## ordered Cd0.5Zn0.5Te [R3m, #160], -4.5% biaxial strain in the (0001) plane
HSE06@PBE results
calculated band gap: 1.45 eV

## NbSSe [P-6m2, #187]
PBE+D3(BJ) results
calculated band gap: 0.00 eV

## ordered W0.5Mo0.5O3 [Fm-3m, #225], +2% biaxial strain in the (001) plane
PBEsol results
remark: doubtful: the gap is so narrow that the bands may be crossed or inverted
calculated band gap: 0.10 eV

## Nb2CN [P4/mmm, #123], +1% biaxial strain in the (001) plane
optB88-vdW results
calculated band gap: 0.00 eV

## ordered Mg0.4Zn0.6O [Imm2, #44], -0.5% biaxial strain in the (001) plane
r2SCAN results
calculated band gap: 1.92 eV
experiment: Mg0.4Zn0.6O (alloy, wurtzite, P63mc): optical gap 4.35 eV (film, 298 K, approximate, excitonic absorption edge, barrier layers, optical transmittance)

## ordered KMnP0.5As0.5 [P4mm, #99]
PBE results
calculated band gap: 0.00 eV

## RbLaTiO4 [I4mm, #107]
HSE06 results
calculated band gap: 4.13 eV

## Zr3Cl4F2, sheet, -1.5% uniaxial strain in its plane, at right angles to a shortest lattice vector
HSE06@PBE results
calculated band gap: 1.62 eV

## In6TeSSe4, nanosheet, +3.2% uniaxial strain in its plane, at right angles to a shortest lattice vector, other dimensions held
HSE06@PBE results
calculated band gap: 1.85 eV

## defect chalcopyrite CdGa2Se4
HSE06@PBE results
calculated band gap: 2.26 eV
experiment: band gap 2.43 eV

## Sc3PO7 [R3m]
HSE06 results
calculated band gap: 6.67 eV

## Ga5AlP5As [Cm, #8], +1% biaxial strain in the (001) plane
HSE06@PBE results
calculated band gap: 1.12 eV